Simulation summary

With PBEsol, we obtain for TiTaAl6 (space group Cmmm) (-2% biaxial strain in the (001) plane) a V/N of 15 Å3/atom. With PBE, we obtain for ScInN2 (space group C2/m) (-0.8% biaxial strain in the (001) plane) a V/N of 12 Å3/atom. With PBEsol, we obtain for chromium niobium sulfide (CrNbS₄) (space group Cmmm) a V/N of 18 Å3/atom. With optB88-vdW, we obtain for intermetallic CoCu (space group P3m1) (-1.5% biaxial strain in the (0001) plane) a V/N of 11 Å3/atom. With rev-vdW-DF2, we obtain for SiC (space group P6₃/mmc) a V/N of 15 Å3/atom. Experimentally, SiC (R3m) has a volume of 10.33 Å³/atom (diffraction). With rev-vdW-DF2, we obtain for Pt₂S₂SeTe (space group C2/m) (+1% uniaxial strain along [010]) a V/N of 21 Å3/atom. Calculations on tetragonal HfO₂ with MACE-MPA-0 (machine-learned potential) yield a V/N of 11 Å3/atom. Measurements on HfO2 (P21/c) find a volume of 11.53 Å³/atom (diffraction). Calculations on tungsten molybdenum selenide (WMoSe₄) (space group P-6m2) (+3.6% biaxial strain in the (0001) plane) with SevenNet-0+D3(BJ) (machine-learned potential) yield a V/N of 21 Å3/atom. With MACE-MPA-0 (machine-learned potential), we obtain for antifluorite K₂O a V/N of 23 Å3/atom. When it is measured, the volume is 22.22 Å³/atom (diffraction). With PET-OMat-S (machine-learned potential), we obtain for Nb2TiVS8 (space group Cm) (+1% biaxial strain in the (001) plane) a V/N of 22 Å3/atom. With r²SCAN, we obtain for sodium magnesium antimonide (NaMgSb) (space group P4/nmm) a V/N of 27 Å3/atom. Experiment gives it a volume of 27.57 Å³/atom (diffraction). Calculations on tin silicide (SnSi₃) (space group P3m1) (-1.6% biaxial strain in the (0001) plane) with PET-OMAD-S (machine-learned potential) yield a V/N of 23 Å3/atom. With PET-OMAD-S (machine-learned potential), we obtain for Sc3YB2N6 (space group Cm) (-2% biaxial strain in the (100) plane) a V/N of 14 Å3/atom. With r2SCAN+rVV10, we obtain for L12 PtNi₃ a V/N of 12 Å3/atom. With PET-OMat-S (machine-learned potential), we obtain for intermetallic MgZn (space group Fd-3m) a V/N of 18 Å3/atom. Calculations on ScVZn2 (space group P4/mmm) (spins ferromagnetic) with PBEsol yield a V/N of 16 Å3/atom. Calculations on In2GaAlSb4 (space group R3m) with r²SCAN yield a V/N of 32 Å3/atom. Calculations on Ca₂Hf₂SiCl₅ (space group Immm) with PBEsol yield a V/N of 22 Å3/atom. With PET-MAD-S 1.6 (machine-learned potential), we obtain for lead tin titanium sulfide (Pb₂SnTiS₆) (space group Amm2) a V/N of 28 Å3/atom. With PET-OMAD-S (machine-learned potential), we obtain for SiGe (space group P63/mmc) a V/N of 18 Å3/atom. Calculations on intermetallic TaMo (space group Cmmm) with r²SCAN yield a V/N of 17 Å3/atom. With vdW-DF-C09, we obtain for lithium arsenide (Li₃As) (space group Fm-3m) a V/N of 14 Å3/atom. Experiment gives Li3As (P63/mmc) a volume of 16.27 Å³/atom (diffraction). With PBEsol, we obtain for Cu6InAuS4 (space group R-3) a V/N of 16 Å3/atom. Calculations on cadmium tin phosphide (CdSnP₂) (space group P-4m2) (at 2 GPa) with PBEsol yield a V/N of 24 Å3/atom. Calculations on Zr₄CSb₄ (space group I4/mmm) with PBEsol yield a V/N of 30 Å3/atom. With PET-OMat-S (machine-learned potential), we obtain for intermetallic CuPt (space group P-6m2) a V/N of 14 Å3/atom. With PBE+D3(BJ), we obtain for vanadium tin selenide (VSnSe₄) (space group P-3m1) (+2% uniaxial strain along [11-20]) a V/N of 23 Å3/atom. Calculations on aluminum antimonide (AlSb) (space group Pa-3) with PBEsol yield a V/N of 27 Å3/atom. Experimentally, AlSb (F-43m) has a volume of 28.86 Å³/atom (diffraction). Calculations on h-BN (+2.4% biaxial strain in the (0001) plane) with LDA yield a V/N of 9 Å3/atom. Experiment gives unstrained BN (P63/mmc) a volume of 9.04 Å³/atom (diffraction). With PET-OMat-S (machine-learned potential), we obtain for indium aluminum oxide (InAl₃O₆) (space group Cm) (-0.75% biaxial strain in the (100) plane) a V/N of 11 Å3/atom. With PBE+D3(BJ), we obtain for molybdenum vanadium sulfide (MoVS₄) (space group P-6m2) a V/N of 17 Å3/atom. Calculations on Ge₂SiC (space group P-4m2) (+2% biaxial strain in the (001) plane) with PET-MAD-S 1.6 (machine-learned potential) yield a V/N of 17 Å3/atom.